Compound  System  Functional  Mean atomic volume [A^3/atom]  observed
AlB2-type YB2  -0.75% biaxial strain in the (10-10) plane  GGA-PBEsol  11.7  unstrained YB2 (P6/mmm): volume 11.98 Å³/atom (diffraction)
AlB2-type MgB2  at 5 GPa  r²SCAN  9.3  MgB2 (P6/mmm) at ambient pressure: volume 9.68 Å³/atom (diffraction)